First-principles data

Within DFT-r2SCAN, Cu3TlO2 (P2, #3) (pressure: 5 GPa) is found to have a theoretical VBM–CBM gap of 0.00 eV. Within DFT-HSE06, Ba2Te2SeS (P1, #1) is found to have a theoretical VBM–CBM gap of 1.35 eV. RuNb5 (P4/mmm, #123) (under uniaxial strain of -0.8% in the [100] direction) was studied in rVV10, where its V/N equals 17.7 Å^3/atom. Within DFT-PBEsol, V2O3 (vanadium sesquioxide) (Immm, #71) is found to have a bulk resistivity at room temperature of 44.7 uOhm cm. Experiment gives V2O3 (corundum, R-3c) a resistivity of 400 μΩ cm (300 K, metallic phase, printed as conductivity). SrHfO3 (strontium hafnate) (Cmcm, #63) was studied in DFT-r2SCAN (remark: without LO-TO splitting), where its highest optical phonon frequency at Γ equals 824 cm^-1. Within DFT-HSE06, Cu3CaGe (P4mm, #99) is found to have a V/N of 17.7 Å^3/atom. NaCd2GaO4 (I-42m) was studied in DFT-PBEsol, where its bulk elastic modulus equals 82 GPa. 2H-tin disulfide (under uniaxial strain of +1.6% in the [11-20] direction) was studied in r2SCAN+D3(BJ), where its average strain perpendicular to the loading direction equals -0.431 %. Within r2SCANh, InRbSe (Cmcm, #63) (under uniaxial strain of +1% in the [010] direction) is found to have a theoretical VBM–CBM gap of 0.57 eV. PtHgF6 (R-3) was studied in DFT-PBEsol, where its static dielectric constant ε_0 equals 7.0. Within SCAN, MgInTi4C2 (P-6m2, #187) is found to have a theoretical VBM–CBM gap of 0.00 eV. wurtzite manganese(II) oxide (P63mc, #186) was studied in TPSS (remark: not the ground state), where its DOS within ~0.2 eV of E_F equals 0.070 states/eV per atom, its spin polarisation near the Fermi level equals 97.28 % and its maximum local spin moment equals 4.462 μ_B. In experiments on MnO (Fm-3m), the ordered moment is 5 μB (for Mn, neutron diffraction). PdAuCa2 (P4/mmm, #123) was studied in r2SCAN+SOC, where its DOS within ~0.2 eV of E_F equals 0.437 states/eV per atom and its ⟨v_F⟩ equals 6.396 10⁵ m/s. Within PET-OMAD-S (machine-learned potential), Hf2Si (dihafnium silicide) (I4/mcm, #140) (biaxially strained by +2.4% in the (001) plane) is found to have an E(ε) − E(0) of 15.31 meV atom⁻¹ and an average in-plane stress (tensile positive) of 5.500 GPa. Within evGW@r2SCAN, BaSiP2O8 (C2/m, #12) (pressure: 6 GPa) is found to have a theoretical minimum direct band gap of 9.171 eV. AlGaScN3 (P3m1, #156) (biaxially strained by +0.75% in the (0001) plane) was studied in DSH, where its theoretical minimum direct band gap equals 3.679 eV. Within DFT-HSE06, Al4In2P5As (P3m1, #156) (at the lattice parameters of Ga2Al4P5As) is found to have a theoretical minimum direct band gap of 2.836 eV. Within vdW-DF2, Al3ScN4 (Pm, #6) (biaxially strained by +2% in the (100) plane) is found to have an E(ε) − E(0) of 9.521 meV atom⁻¹ and an average in-plane stress (tensile positive) of 6.279 GPa. LiAlSe2 (R-3m) was studied in DFT-HSE06, where its theoretical minimum direct band gap equals 2.878 eV. Experimentally, LiAlSe2 (Pna21) has a band gap of 3.6 eV (powder, optical band gap). Be2CuAlS4 (I-42m) was studied in DFT-r2SCAN, where its conduction-band effective mass equals 0.43 m₀. Within DFT-r2SCAN, Sr2P2O7 (strontium pyrophosphate) (C2/m, #12) (+1.12% [001]/[010] shear strain) is found to have an average nearest-neighbour interatomic distance of 1.701 Å, a shortest P nearest-neighbour distance of 1.517 Å and a distance from P to its farthest first-shell neighbor of 1.607 Å. Al2GaIn2N5 (R3m, #160) was studied in DFT-PBEsol, where its V/N equals 12.6 Å^3/atom. Bi4PtPd3Sc4 (P-43m, #215) was studied in DFT-HSE06, where its longitudinal wave speed c_L in a polycrystal equals 4.105 km s⁻¹, its polycrystalline transverse sound velocity equals 2.167 km s⁻¹ and its Θ_D (elastic) equals 255.6 K. BeLiSb (F-43m, #216) was studied in DFT-r2SCAN, where its E_f equals -0.25 eV per atom.